We ran r2SCAN+U on Ti2VO5 (No. 63) and found that its bulk modulus is 191 GPa. When LiZnCl3 (Cmc21) is calculated with r2SCAN+rVV10, the bulk modulus is 20 GPa. When hexagonal Gd2O3 (P-3m1) is calculated with r2SCAN, the bulk modulus is 145 GPa. As measured, Gd2O3 (Ia-3) has a bulk modulus of 125 GPa (powder, equation of state). When marcasite-type MnSb2 (Pnnm) is calculated with r2SCAN, the bulk modulus is 54 GPa.